Calculated properties

Calculations on RhCo (#187) with PET-OMat-S (machine-learned potential) yield a volume of 12.7 Å³ per atom.
With PBEsol, we obtain for HgZnO2 (#5) a volume of 14.4 Å³ per atom.
With PBEsol, we obtain for Ti3CN2 (#71) a volume of 9.5 Å³ per atom.
Calculations on rock salt lanthanum monotelluride (#225) with revPBE+D3(BJ) yield a volume of 32.5 Å³ per atom. Measurements on it find a volume of 33.11 Å³/atom (diffraction).